| Crystal | Symmetry | System | Method | Remark | Result | measured |
|---|---|---|---|---|---|---|
| TaNb2C3 | Immm, No. 71 | - | GGA-PBE | - | density of states within about 0.4 eV of the Fermi level 0.355 states/eV per atom | - |
| YLuTa2O8 | P2, No. 3 | - | HSEsol | - | computed widest gap near the Fermi level 5.583 eV; computed gap between filled and empty levels 5.583 eV | - |
| (11-20) ZrSiC2 surface | P3m1, No. 156 | 8.3-Å-thick slab | LDA | doubtful: it includes the strain energy of another functional's geometry | surface energy 1.53 J/m2 | - |
| TaVC | P-3m1 | Mo substituting for V, 1 in 8 | r²SCAN | - | lattice constant a 3.031 Å; lattice constant c 9.430 Å; mean distance from the doped site to its 3 nearest neighbours 2.113 Å; change in volume per atom 0.790 % | - |
| (001) FeSi-type ruthenium monosilicide surface | - | 7.1-Å-thick slab | HSE06 | - | computed band gap 0.00 eV | bulk RuSi (P213): band gap = 0.26 eV (electrical transport) |
| LaPtSb | F-43m | - | GGA-PBEsol | - | highest zone-centre vibration of the computed cell 170.4 cm⁻¹ | - |
| CuPt-type InGaP2 | - | - | PBE0@PBE | - | computed widest gap near the Fermi level 2.104 eV; computed gap between filled and empty levels 2.104 eV | band gap = 1.8 eV (CuPt-ordered, 298 K, spontaneously ordered sample, approximate value) |
| Si5C | - | slab model of the (11-20) surface, ~7 Å thick ({110} of the parent cubic lattice), outermost Si replaced by Sn | rSCAN | - | density of states within about 0.2 eV of the Fermi level 0.184 states/eV per atom | - |